Crystal & Symmetry & System & Method & Remark & Result & experiment \\
\hline
antimony(III) sulfide & No. 166 & - & HSE06 & - & calculated smallest direct gap 0.569 eV & Sb2S3 (Pnma): smallest direct gap = 1.72 eV (single crystal, direct, optical absorption) \\
Al$_2$AsSb & No. 115 & - & r2SCAN & - & directionally averaged hole effective mass (harmonic mean) 0.222 m_0 & - \\
Pb2ZrTiO6 & Pmm2 & - & PBE & - & average volume per atom 14.4 Å³ per atom & - \\
hafnium dioxide & No. 60 & - & SCAN & - & calculated bandgap 5.23 eV & HfO2 (monoclinic, P21/c): band gap = 5.7 eV \\
Si$_5$GeN$_8$ & No. 6 & +1.5% biaxial strain in the (001) plane & GFN1-xTB (tight binding) & - & effective mass of electrons 0.96 m_0 & - \\
Ge3Si3N8 & P-6 & +1.5% biaxial strain in the (0001) plane & PBEsol & doubtful & directionally averaged hole effective mass (harmonic mean) 2.476 m_0; ΔE vs. the undeformed cell 7.146 meV atom⁻¹ & - \\
ThIr2 & Fd-3m & - & MACE-MPA-0 (machine-learned potential) & - & incompressibility 211 GPa & - \\
BIT & No. 12 & - & LDA & - & calculated bandgap 1.53 eV & Bi4Ti3O12 (phase not stated): band gap = 3.1 eV \\
HfPtS$_4$ & No. 10 & - & LDA & - & effective mass of electrons 0.43 m_0 & - \\
Ba2TiSnO6 & P4/mmm & at 10 GPa & PBEsol & - & calculated bandgap 1.98 eV & - \\
Pb$_2$SnHfO$_6$ & No. 160 & -4.5% uniaxial strain along [11-20] & PBEsol & doubtful & directionally averaged hole effective mass (harmonic mean) 0.951 m_0 & - \\
hafnium nitride iodide & - & freestanding sheet, -1% biaxial strain in its plane & PBEsol & without LO-TO splitting & highest phonon wavenumber at q = 0 (without LO–TO splitting) 634 1/cm & - \\
In$_2$SeS & - & freestanding sheet, +1.2% biaxial strain in its plane & MS2 & doubtful & ionization potential 6.40 eV & - \\
MnP2GeS6 & - & sheet, on the lattice of MnP2GeSe6 & PBE & - & electron affinity χ 4.64 eV & - \\
SnGeSb$_2$Te$_5$ & No. 8 & - & PBEsol & - & average volume per atom 31.1 Å³ per atom & - \\
NiFe & No. 74 & - & PBEsol & - & average volume per atom 10.8 Å³ per atom & NiFe (P4/mmm): volume = 11.49 Å³/atom (diffraction) \\
ScInN$_2$ & No. 166 & +1.2% biaxial strain in the (0001) plane & PBEsol & - & a-axis lattice constant 3.291 Å; cell parameter along the c axis 15.46 Å; ρ 6.451 g/cm³; mean NN distance 2.277 Å; minimum first-shell distance around Sc 2.258 Å; longest Sc bond length in the first coordination shell 2.258 Å & - \\
TaNbN$_2$ & No. 174 & -4.5% uniaxial strain along [0001], other dimensions held & PBEsol & - & D(E) averaged from about 0.4 eV below to about 0.4 eV above E$_F$ 0.114 states/eV per atom & - \\
Sr2AsH & P4/mmm & -3% biaxial strain in the (001) plane & PBE & doubtful & D(E) averaged from about 0.2 eV below to about 0.2 eV above E$_F$ 0.030 states/eV per atom & - \\
Cd$_2$Cl$_3$Br & No. 156 & - & PET-MAD-S 1.6+D3(BJ) (machine-learned potential) & - & ΔH$_f$ -1.37 eV atom⁻¹ & - \\
TaW3S8 & Cm & - & GFN1-xTB (tight binding) & - & D(E) averaged from about 0.4 eV below to about 0.4 eV above E$_F$ 0.341 states/eV per atom & - \\
Ba$_2$LaTaO$_6$ & No. 12 & - & SevenNet-l3i5+D3(BJ) (machine-learned potential) & - & ΔH$_f$ -3.18 eV atom⁻¹ & - \\
Ca2CdSnF8 & P4mm & - & HSE06@PBE & - & calculated bandgap 3.35 eV & - \\
MnFePtCo$_9$ & No. 156 & - & PBE & - & calculated bandgap 0.00 eV & - \\
RuNi$_3$Ge$_2$Si$_2$ & No. 6 & - & PBE & - & average volume per atom 13.4 Å³ per atom & - \\
InGa4P2Sb3 & R3m & - & PET-OMat-S (machine-learned potential) & - & average volume per atom 27.4 Å³ per atom & - \\
elemental antimony & - & freestanding sheet & LDA & doubtful & work function 4.03 eV & - \\
AuCuPtSn & No. 216 & - & PBEsol & doubtful: it includes the strain energy of another functional's geometry & ΔH$_f$ -0.13 eV atom⁻¹ & - \\
Mo2Se3Te & Imm2 & - & r2SCAN+rVV10 & - & effective mass of electrons 0.70 m_0 & - \\
InFe$_3$O$_6$ & No. 146 & +2% biaxial strain in the (0001) plane & PBEsol & doubtful & ΔE vs. the undeformed cell 8.137 meV atom⁻¹ & - \\
antiperovskite tetramanganese nitride & - & - & PBEsol & doubtful & net magnetization 0.27 Bohr magnetons per atom & saturation moment per atom = 0.2 μB (0 K) \\
WCu & P4/nmm & - & PET-MAD-S 1.6 (machine-learned potential) & - & average volume per atom 14.1 Å³ per atom & - \\